Calculated properties

## tetragonal In2GaAlN4 in I-4, No. 82
DFT-r2SCAN results
volume per atom: 13.0 Å^3/atom

## tetragonal In2PN in P-4m2, No. 115
SevenNet-l3i5 (machine-learned potential) results
volume per atom: 20.4 Å^3/atom

## monoclinic Nb2O2F3 in C2/c, No. 15, biaxial ε∥ = +2%, (001) plane
DFT-PBEsol results
volume per atom: 13.0 Å^3/atom
experimental value: unstrained Nb2O2F3 (C2/c): volume = 12.79 Å³/atom (296 K, diffraction)

## In3Al2P5 in I-4m2
AM05 results
volume per atom: 23.7 Å^3/atom

## ScYN2 in R-3m
PET-MAD-S 1.6 (machine-learned potential) results
volume per atom: 13.0 Å^3/atom

## Nb3Sb in Pm-3n
AM05 results
volume per atom: 18.1 Å^3/atom
experimental value: volume = 18.24 Å³/atom (diffraction)

## monoclinic ordered InAs0.75Sb0.25 in Cm, No. 8, +0.8% axial strain in the [100] direction
PET-OMAD-S+D3(BJ) (machine-learned potential) results
volume per atom: 28.9 Å^3/atom

## tetragonal AgCuAl4 in I422, No. 97
MACE-MPA-0 (machine-learned potential) results
volume per atom: 16.4 Å^3/atom

## orthorhombic PtAuPd2Zn4 in Pmmm, No. 47
DFT-PBEsol results
volume per atom: 14.2 Å^3/atom

## tetragonal CoPtNi in I4mm, No. 107
DFT-PBE results
volume per atom: 12.7 Å^3/atom

## trigonal Cd3O2S in P-3m1, No. 164
DFT-PBEsol results
volume per atom: 15.1 Å^3/atom

## Fe2PBi in P-6m2, at 2.5 GPa
CHGNet 0.3.0 (machine-learned potential) results
volume per atom: 15.6 Å^3/atom